DFT results

[r²SCAN] BaZrSe3 in Pnma: volume = 27.9 Å³/atom
[PET-MAD-S 1.6 (machine-learned potential)] ordered Sc0.25Al0.75N in Pm-3m, +2% uniaxial strain parallel to [110] (remark: without LO-TO splitting): ω_max(Γ) = 739 1/cm
[PBEsol] ordered Ta0.5Nb0.5As0.5P0.5 in Imm2, +4.5% shear deformation between [001] and [010] (remark: doubtful): density of states within about 0.2 eV of the Fermi energy = 0.129 states/eV per atom
[r²SCAN] Ta3NbC4 in C2/m, +3% biaxial strain in the (001) plane, other dimensions held: mean NN distance = 2.244 Å, shortest Ta–neighbor distance in the first coordination shell = 2.237 Å, d_max from Ta to its first coordination shell = 2.295 Å
[PBE] ordered Cd0.25Zn0.75S0.75Se0.25 in Cm: shortest Se–neighbor distance in the first coordination shell = 2.482 Å, d_max from Se to its first coordination shell = 2.508 Å
[SevenNet-l3i5 (machine-learned potential)] HfZr2N3 in P-3m1, (0001) in-plane biaxial strain of -2%: volume = 11.8 Å³/atom
[SevenNet-0 (machine-learned potential)] AuCu3Sn4 in P2/m, (001) in-plane biaxial strain of +1.6%: total energy per atom referenced to zero strain = 2.432 meV/atom, direction-averaged in-plane stress σ_ip (positive for tension) = 1.110 GPa
[PBE] NaAlSi2O6 jadeite: volume = 10.4 Å³/atom; vs observed: volume = 10.03 Å³/atom (diffraction)